First-principles data

[r2SCAN] Cs3AgO (space group P63/mmc, hexagonal): volume = 40.8 Å³/atom
[Tersoff (force field)] Si7C (space group P-43m, cubic): bulk modulus B = 122 GPa
[LDA] SnHgSeTe (space group R3m, rhombohedral), 2D sheet, 4-layer stack (remark: doubtful): work function Φ = 4.60 eV
[PBE+rVV10L] B20 RuGe (space group P213, cubic), (001) surface plane, t_film = 9.8 Å (remark: doubtful: it includes the strain energy of another functional's geometry): specific surface energy = 1.98 J m-2
[LAK] GaAlAsSb (space group P3m1, trigonal), (11-20) surface plane, t_film = 8.3 Å: E_vac − E_VBM = 5.16 eV
[r2SCAN] Sn2GeSi5 (space group Amm2, orthorhombic) (remark: doubtful: the gap is so narrow that the bands may be inverted): average electron effective mass = 0.27 m_e
[WC] 2H-SiC (space group P63mc): volume = 10.5 Å³/atom; vs measured: volume = 10.34 Å³/atom (diffraction)
[MACE-MPA-0 (machine-learned potential)] Nb2CN (space group R-3m, rhombohedral), neutral B_i, vs. pure elements, 28 atoms/cell: defect formation energy = 2.76 eV
[LDA] PbGeO2 (space group Pc), sheet, 2 layers: E_vac − E_CBM = 2.88 eV
[AM05] wurtzite AlN, neutral Vac_N, +1% biaxial strain in the (0001) plane, 36-atom supercell: total magnetic moment per cell = 0.913 Bohr magnetons, largest local spin magnetic moment μ_spin = 0.039 Bohr magnetons
[PBEsol] B3C6P2N (space group P1, triclinic): total (electronic + ionic) dielectric constant = 8.2
[revPBE+D3(BJ)] InGaS2 (space group P-6m2), Cd substituting for In, 1 in 8 (remark: doubtful): total magnetic moment per cell = 0.178 Bohr magnetons, largest local spin magnetic moment μ_spin = 0.023 Bohr magnetons